{"formula": "chalcopyrite copper gallium sulfide", "measured": "volume 18.72 Å³/atom (diffraction)", "xc": "PET-OMat-S (machine-learned potential)", "average volume per atom [Å3/atom]": 19}
{"formula": "ordered Sn₀.₇₅Ge₀.₂₅Se", "sg": "Cm", "xc": "rev-vdW-DF2", "enthalpy of formation [eV per atom]": -0.4}
{"formula": "La₂InAl₂Sb", "sg": "Imm2", "case": "ε_biax = -3% in the (001) plane", "xc": "PBEsol", "energy relative to the unstrained structure [meV per atom]": 16.55, "average in-plane normal stress (+ tensile, − compressive) [GPa]": -3.418}
{"formula": "rock-salt lead selenide", "case": "ε_biax = +1.6% in the (001) plane", "measured": "unstrained PbSe (Fm-3m): hole mass 0.34 m_e (weighted average)", "xc": "PW91", "directional harmonic mean hole mass ⟨1/mh*⟩⁻¹ [m0]": 0.139, "energy relative to the unstrained structure [meV per atom]": 5.780, "average in-plane normal stress (+ tensile, − compressive) [GPa]": 1.880}
{"formula": "Mg2PCl", "sg": "P-6m2", "xc": "PBEsol", "average volume per atom [Å3/atom]": 22}
{"formula": "InScO3", "sg": "P3m1", "xc": "PBEsol", "me* [m0]": 0.35}
{"formula": "wurtzite gallium arsenide", "sg": "P6₃mc", "measured": "GaAs (P63mc): highest zone-centre phonon 267 cm⁻¹ (nanostructure, Raman scattering at room temperature)", "xc": "PBEsol", "remark": "without LO-TO splitting", "highest phonon wavenumber at q = 0 (without LO–TO splitting) [cm⁻¹]": 268}
{"formula": "LiAg2CrO3", "sg": "P42/mnm", "xc": "PBE+U", "largest local spin magnetic moment μ_spin [μ_B]": 2.920}
{"formula": "HfTaMoC₃", "sg": "P3̄m1", "case": "under an applied pressure of 15 GPa", "xc": "r2SCAN", "mean density of states in a window of roughly ±0.4 eV centred on EF [states/eV per atom]": 0.318}
{"formula": "ordered In₀.₅Al₀.₅N", "sg": "P3m1", "xc": "PBE", "elastic stiffness c33 [GPa]": 316.3, "elastic stiffness c44 [GPa]": 61.67}
{"formula": "ordered Cs₀.₆Na₀.₄Br", "sg": "I4/mmm", "xc": "PBE0", "computed smallest direct gap [eV]": 5.465}
{"formula": "Na₂MnF₆", "sg": "Fm3̄m", "xc": "MACE-MPA-0 (machine-learned potential)", "vL (polycrystal) [km s⁻¹]": 3.270, "aggregate shear-wave velocity VS [km s⁻¹]": 1.435, "elastic Debye temperature θD [K]": 201.2}
{"formula": "Pb2SnTiO6", "sg": "I4/m", "case": "-1% biaxial strain in the (100) plane", "xc": "PBE", "lattice constant c [Å]": 8.083, "D_calc [g/cm3]": 8.598, "average nearest-neighbour interatomic distance [Å]": 2.117, "shortest center-to-vertex distance in the Sn coordination polyhedron [Å]": 2.073, "maximum first-shell Sn–neighbour separation r_max [Å]": 2.086, "lattice strain perpendicular to the (100) planes [%]": 0.892}
{"formula": "AgCo₅Sn₂", "sg": "Pm", "xc": "MACE-MPA-0 (machine-learned potential)", "lowest q = 0 optical phonon frequency ν_opt (minus sign if imaginary) [cm⁻¹]": 68.02}
{"formula": "CuZnAlP₂", "sg": "Pmmm", "xc": "r2SCAN", "density of states at the Fermi level [states/eV per atom]": 0.377}
{"formula": "Ti₃NbCo₈", "sg": "P4̄m2", "case": "ε_[110] = -2%, uniaxial", "xc": "PBEsol", "average volume per atom [Å3/atom]": 12}